formula & symmetry & system & theory & remark & bulk modulus [GPa] & measured \\
\hline
zinc-blende ZnS & F$\bar{4}$3m, no. 216 & under 10 GPa pressure & PET-OMAD-S (machine-learned potential) & - & 120 & ZnS (sphalerite, F-43m) at ambient pressure: bulk modulus = 75.2 GPa \\
Ta2WIr & P4/mmm & - & DFT (r2SCAN) & - & 274 & - \\
BaPbMo2O8 & I-4 & - & PET-OMAD-S (machine-learned potential) & - & 65 & - \\
B2 CoAl & Pm$\bar{3}$m, no. 221 & under 3 GPa pressure & PET-OMAD-S (machine-learned potential) & - & 193 & CoAl (Pm-3m) at ambient pressure: bulk modulus = 162 GPa \\
sphalerite-type CdSe & - & - & DFT-PBEsol & - & 52 & CdSe (P63mc): bulk modulus = 55 GPa \\
CdH2O2 & P-3m1 & - & PBE+D3(BJ) & - & 48 & bulk modulus = 37.6 GPa (powder, 300 K, X-ray diffraction in a diamond anvil cell) \\
ordered Ga$_{0.25}$Al$_{0.75}$Sb$_{0.5}$As$_{0.5}$ & P$\bar{4}$m2, no. 115 & - & DFT-PBEsol & - & 62 & - \\
C49 TiSi2 & Cmcm & - & PET-OMAD-S (machine-learned potential) & - & 133 & TiSi2 (Fddd): bulk modulus = 148.9 GPa (single crystal, Hill average of Nakamura's measured elastic constants) \\
LaRu$_{2}$Si$_{2}$ & I4/mmm, no. 139 & - & DFT-PBEsol & - & 137 & - \\
ordered Ba$_{0.75}$Sr$_{0.25}$F$_{2}$ & Pm$\bar{3}$m, no. 221 & - & PET-OMAD-S (machine-learned potential) & - & 59 & - \\
TiVC$_{2}$ & P4/mmm, no. 123 & - & DFT-PBEsol & - & 295 & - \\
B1 RbF & - & under 3 GPa pressure & PET-OMAD-S (machine-learned potential) & - & 43 & RbF (rocksalt, Fm-3m) at ambient pressure: bulk modulus = 26.2 GPa (293 K) \\
PbHCl & P4/nmm & - & DFT-PBEsol & - & 48 & - \\
calcite-type AlBO3 & R-3c & - & DFT-PBEsol & - & 217 & bulk modulus = 207.2 GPa (synchrotron powder XRD in a diamond anvil cell at room temperature) \\
Ta$_{2}$NbN$_{3}$ & R32, no. 155 & - & MACE-MPA-0 (machine-learned potential) & - & 407 & - \\
ordered Mg$_{2}$Sn$_{0.75}$Ge$_{0.25}$ & Pm$\bar{3}$m, no. 221 & - & DFT-PBEsol & - & 46 & - \\
Cu$_{2}$RhAg & P3m1, no. 156 & - & DFT (r2SCAN) & - & 165 & - \\
GaAl$_{2}$As$_{2}$Sb & I$\bar{4}$m2, no. 119 & - & DFT-PBEsol & - & 64 & - \\
NbAgCuAl & P4mm & - & SevenNet-0 (machine-learned potential) & doubtful: it relaxed to a cell whose proportions differ from the given one's by over 8% & 150 & - \\
diamond-cubic Ge & Fd$\bar{3}$m, no. 227 & - & PET-OMAD-S (machine-learned potential) & - & 63 & bulk modulus = 77.2 GPa (diamond, 298 K) \\
zinc-blende BeS & F-43m & - & DFT-PBEsol & - & 98 & bulk modulus = 105 GPa \\
fcc Li & - & - & AM05 & - & 13 & Li (Im-3m): bulk modulus = 11.1 GPa (293 K) \\
NbMo$_{3}$N$_{4}$ & P$\bar{6}$m2, no. 187 & - & MACE-MPA-0 (machine-learned potential) & - & 394 & - \\
HAlO2 & Pmn21 & - & DFT-PBEsol & - & 179 & bulk modulus = 152 GPa (powder, static compression) \\
rock-salt NbC & Fm-3m & at 2 GPa & DFT-PBEsol & - & 330 & NbC (Fm-3m) at ambient pressure: bulk modulus = 320 GPa (298 K, isothermal) \\
ordered Sc$_{0.5}$In$_{0.5}$N & R3m, no. 160 & uniaxial strain ε = +2.25% along [11$\bar{2}$0] & DFT-PBEsol & - & 137 & - \\
calcite-type ZnCO$_{3}$ & - & - & DFT-PBEsol & - & 131 & bulk modulus = 124 GPa \\
ordered TlBiTe$_{0.5}$Se$_{1.5}$ & Cm, no. 8 & - & PET-OMAD-S (machine-learned potential) & - & 35 & - \\
ordered Al$_{0.5}$In$_{0.5}$P & P$\bar{4}$m2, no. 115 & - & DFT-PBEsol & - & 77 & - \\
ZnGeN$_{2}$ & R$\bar{3}$m, no. 166 & biaxially strained by -2.4% in the (0001) plane & DFT-PBEsol & - & 256 & - \\
WNb$_{2}$CN$_{2}$ & P$\bar{6}$m2, no. 187 & - & SevenNet-l3i5 (machine-learned potential) & - & 256 & - \\
Ba4TeS3 & Pm-3m & - & PET-OMAD-S (machine-learned potential) & - & 41 & - \\